[PBEsol] Sr2ScNbO6 (space group P4/mmm) (remark: doubtful): me* = 0.43 mₑ
[PBEsol] ordered Pb2Hf0.5Zr0.5SnO6 (space group Amm2): me* = 0.34 mₑ
[PBEsol] TiSe2, sheet: DOS near EF (about ±0.2 eV) = 0.311 states/eV per atom, mean in-plane stiffness (2D Young's modulus) = 61.85 N/m
[MACE-MPA-0 (machine-learned potential)] CuCoS2 (space group P-6m2): volume per atom = 15.9 Å³ per atom
[r2SCAN] NiAs-type titanium(II) telluride (space group P6_3/mmc): DOS near EF (about ±0.2 eV) = 0.712 states/eV per atom
[PBEsol] Al2CS (space group R3m): lowest zone-center optical phonon frequency (negative if imaginary) = 145.8 cm⁻¹
[GFN1-xTB (tight binding)] hexagonal boron nitride, +2% uniaxial strain parallel to [1-100]: computed band-gap energy = 3.29 eV; vs experiment: unstrained BN (hexagonal, P63/mmc): band gap = 6.0 eV
[r2SCAN] CuAu-ordered GaSb0.5As0.5 (space group P-4m2): volume per atom = 25.7 Å³ per atom
[rSCAN] MoSe2, sheet: ionization potential = 5.61 eV
[PBEsol] cobalt(II) chromite (space group F-43m), constrained to the CoGa2O4 lattice: computed band-gap energy = 0.23 eV; vs experiment: unstrained CoCr2O4 (Fd-3m): band gap = 2.5 eV (single crystal, 10 K, optical conductivity onset from reflectivity)
[LDA (VWN)] moschelite (HgI) (space group I4/mmm): computed band-gap energy = 1.31 eV; vs experiment: band gap = 2.37 eV (at 300 K, by optical absorption, on a single crystal)
[PET-OMat-S (machine-learned potential)] cesium sodium lanthanum chloride (space group P4/mmm), at a pressure of 8 GPa: volume per atom = 27.4 Å³ per atom
[PBE] Hf3AlN (space group Cmcm), under biaxial strain of +1.5% in the (001) plane: volume per atom = 17.1 Å³ per atom
[WC] HfSiGe2 (space group P-4m2): computed band-gap energy = 0.00 eV
[PBE] cubic potassium hexabromostannate(IV) (space group Fm-3m): volume per atom = 35.5 Å³ per atom
[PBE] BaScInSi2 (space group Cmmm), under biaxial strain of -1.2% in the (001) plane: volume per atom = 25.0 Å³ per atom
[PBE] scheelite-type zirconium orthogermanate: volumetric mass density = 5.863 g/cm³, average nearest-neighbor distance = 1.855 angstrom, a-axis lattice constant = 4.913 angstrom, c-axis length = 10.70 angstrom, average Zr-site bond length (8 nearest neighbors) = 2.224 angstrom; vs experiment: a = 4.866, c = 10.55 Å (X-ray diffraction)
[PBE] wurtzite gallium(III) phosphide (space group P6_3mc): volume per atom = 21.3 Å³ per atom; vs experiment: GaP (F-43m): volume = 20.24 Å³/atom (diffraction)
[MACE-MPA-0 (machine-learned potential)] Hf3Mo2WC3N3 (space group P31m), under biaxial strain of -1% in the (0001) plane: volume per atom = 11.1 Å³ per atom
[PBEsol] SnSiO4 (space group P2): min. Si–1NN distance = 1.636 angstrom, distance from silicon to the furthest atom in its first coordination sphere = 1.661 angstrom
[PBEsol] rubidium fluosilicate (space group Fm-3m), constrained to the K2SiF6 lattice: lowest zone-center optical phonon frequency (negative if imaginary) = 104.3 cm⁻¹, relative permittivity εr (electronic contribution, averaged over directions) = 2.073, long-wavelength refractive index n∞ averaged over polarisation directions = 1.440, birefringence Δn (ne − no) = 0.000; vs experiment: unstrained Rb2SiF6 (Fm-3m): refractive index = 1.3534 (at 589 nm)
[CHGNet 0.3.0 (machine-learned potential)] SiO2 (space group P6222): volume per atom = 14.1 Å³ per atom; vs experiment: volume = 13.23 Å³/atom (diffraction)
[HSE06@PBE] ordered Sn0.5Si0.5C (space group P6_3mc): computed band-gap energy = 2.44 eV
[PET-MAD-S 1.6 (machine-learned potential)] ordered Cd0.5Hg0.5S0.5Te0.5 (space group Pmm2) (remark: without LO-TO splitting): maximum zone-center phonon frequency (no LO-TO splitting) = 252 cm⁻¹
[PBEsol] ZrSnSSe3, sheet, +3.6% uniaxial strain along a shortest lattice vector (remark: doubtful): WF = 6.11 eV
[r2SCAN+D3(BJ)-ATM] CO2 (space group P3221), at 9 GPa: volume per atom = 6.8 Å³ per atom; vs experiment: CO2 (Pa-3) at ambient pressure: volume = 14.82 Å³/atom (150 K, diffraction)
[PBE] titanium orthosilicate (space group Pnc2) (remark: without LO-TO splitting): maximum zone-center phonon frequency (no LO-TO splitting) = 828 cm⁻¹
[PBE] ordered Mg0.75Hg0.25O (space group Cmmm): volume per atom = 11.1 Å³ per atom
[r2SCAN] Bi5Sb3 (space group R3m), +1.6% uniaxial strain parallel to [11-20]: a-axis lattice constant = 8.946 angstrom, c-axis length = 12.03 angstrom, volumetric mass density = 8.340 g/cm³, average nearest-neighbor distance = 3.009 angstrom, min. Sb–1NN distance = 2.999 angstrom, distance from antimony to the furthest atom in its first coordination sphere = 3.015 angstrom
[PBEsol] aluminium tantalate (space group Cmc2_1), at a pressure of 6 GPa: me* = 2.02 mₑ
[MS2] Co2NBr (space group P3m1): magnetic moment per atom = 1.23 Bohr magnetons per atom
[r2SCAN] Cs2LiSbI6 (space group Fm-3m): directionally averaged hole effective mass (harmonic mean) = 1.004 mₑ